compound	space group	case	method	remark	theoretical band gap [eV]	measured
VMoS₄	Amm2, no. 38	lattice fixed to that of WMoS₄	HSE06+D3(BJ)	-	0.00	-
BaTiS₃	R-3c, no. 167	-	PBEsol+DMFT	-	0.32	BaTiS3 (quasi-1D hexagonal, P63cm): band gap = 0.35 eV (polarised infrared transmission)
Rb2ZnH4	I4/mmm	-	N12-SX	-	2.40	-
Ti₂CoAl₈	P4/mmm, no. 123	lattice fixed to that of Zr₂CoAl₈	OFR2	-	0.00	-
VNbMoP3	R3	+0.8% biaxial strain in the (0001) plane	PBEsol	-	0.00	-
Ag₂Cu	P6₃/mmc, no. 194	lattice fixed to that of Pt₂Cu	HSE06	-	0.00	-
TaWMo₂S₈	P3m1, no. 156	(0001) biaxial strain, ε = +1.5%	HSE06+D3(BJ)	-	0.00	-
Ti₂PdNiZn₂In₂	P-4m2, no. 115	lattice fixed to that of Zr₂PdNiZn₂In₂	PBEsol	-	0.00	-
Au₃SnBiSb	Cmcm, no. 63	-	r2SCAN-L	-	0.00	-
Cd₂ZnSeTe₂	I-4m2, no. 119	-	HSE06	-	1.48	-
Rb₂AgRhF₆	Fm-3m, no. 225	-	DD-r2SCANH	doubtful: the step to a band edge, which was taken from another method's bands, may not hold here	5.64	-
ZnHfO₃	R-3, no. 148	-	r²SCAN	-	4.61	-
BaCaAu2Bi2	C2/m	-	HSE06	-	0.00	-
ZrMo₃C₂N₂	Pmmm, no. 47	-	HSE06	-	0.00	-
TiNi2	Fd-3m	-	HISS+SOC	-	0.00	-
InAl₅N₆	P31m, no. 157	-	LDA	-	3.19	-